r2SCAN+U run on V4O7F5 (P1) finished: volume = 12.5 Å³ per atom
r2SCAN+rVV10 run on Sc4IrTe (Pnma) finished: volume = 21.5 Å³ per atom
r²SCAN run on Mg4CuIn3 (P4/mmm) finished: volume = 20.8 Å³ per atom
r²SCAN run on tetragonal Mo2PrSi2C (P4/mmm) finished: volume = 16.2 Å³ per atom [lab value: volume 16.01 Å³/atom (295 K, diffraction)]
r²SCAN run on CoNb2O6 (P42/mnm) finished: volume = 11.4 Å³ per atom [lab value: CoNb2O6 (Pbcn): volume 11.32 Å³/atom (diffraction)]
r2SCAN+D4 run on AsSeS (P21/c) finished: volume = 25.3 Å³ per atom
r²SCAN run on orthorhombic SnMg2SiN4 (Pmn21) finished: volume = 12.1 Å³ per atom
r²SCAN run on NbCoSn (F-43m) finished: volume = 17.4 Å³ per atom [lab value: volume 17.53 Å³/atom (diffraction)]
r²SCAN run on triclinic In2Ag5Cl12 (P-1) finished: volume = 25.3 Å³ per atom
r2SCAN+rVV10 run on Hg3SeF4 (Cc) finished: volume = 18.5 Å³ per atom
r2SCAN+rVV10 run on rhombohedral SnSe (stannous selenide) (R3m) finished: volume = 27.0 Å³ per atom [lab value: SnSe (Fm-3m): volume 27.27 Å³/atom (diffraction)]
HSE06 run on cubic ZnMg3O4 (Pm-3m) finished: volume = 9.4 Å³ per atom